{"compound": "rhombohedral InAlPSb", "space_group": "R3m", "method": "MN12-SX", "remark": "doubtful", "computed bandgap [eV]": 0.22}
{"compound": "hexagonal ScAgO2", "space_group": "P63/mmc", "method": "HSE06 hybrid DFT", "computed bandgap [eV]": 3.38, "experiment": "ScAgO2 (R-3m): optical gap 3.8 eV (powder, diffuse reflectance)"}
{"compound": "hexagonal Sc2TeSe", "space_group": "P63/mmc", "method": "HSE06 hybrid DFT", "computed bandgap [eV]": 0.00}
{"compound": "tetragonal Cs2K2OI2", "space_group": "I4/mmm", "method": "DFT-LDA", "computed bandgap [eV]": 1.34}
{"compound": "tetragonal Ca2SSe", "space_group": "P4/mmm", "system": "+1.5% (001) biaxial strain", "method": "HSE06 hybrid DFT", "computed bandgap [eV]": 3.26}
{"compound": "NbMoRhAl", "space_group": "P4mm", "method": "HISS+SOC", "computed bandgap [eV]": 0.00}
{"compound": "cubic Al3Ge", "space_group": "Fm-3m", "method": "SCAN+rVV10", "computed bandgap [eV]": 0.00}
{"compound": "orthorhombic GaAlN2", "space_group": "Pmn21", "method": "DD-RSH-CAM", "computed bandgap [eV]": 4.85}
{"compound": "cubic ScCuIn", "space_group": "F-43m", "method": "HSE06 hybrid DFT", "computed bandgap [eV]": 0.00}
{"compound": "cubic MgZn3S4", "space_group": "P-43m", "method": "HSE06 hybrid DFT", "computed bandgap [eV]": 3.58, "experiment": "Zn0.75Mg0.25S (alloy, P63mc): band gap 3.95 eV (film, 300 K, optical transmission)"}
{"compound": "tetragonal RhPtAl2", "space_group": "P4/mmm", "method": "DFT (PBEsol)", "computed bandgap [eV]": 0.00}
{"compound": "orthorhombic Co4Ni", "space_group": "Immm", "system": "-1.2% (100) biaxial strain", "method": "DFT (PBEsol)", "computed bandgap [eV]": 0.00}
{"compound": "tetragonal GaAsS4", "space_group": "I-4", "system": "lattice fixed to that of AlAsS4", "method": "HSE06 hybrid DFT", "computed bandgap [eV]": 2.91}
{"compound": "monoclinic Nd2O3 (neodymium oxide)", "space_group": "C2/m", "method": "HSE06 hybrid DFT", "computed bandgap [eV]": 4.97, "experiment": "Nd2O3 (P-3m1): band gap 4.4 eV (optical measurement)"}
{"compound": "tetragonal BeMgCd2Te4", "space_group": "P-42m", "system": "+0.8% (001) biaxial strain", "method": "DD-r2SCANH", "computed bandgap [eV]": 2.72}
{"compound": "monoclinic Ba3MoO6", "space_group": "C2/m", "method": "HSE06 hybrid DFT", "computed bandgap [eV]": 3.31}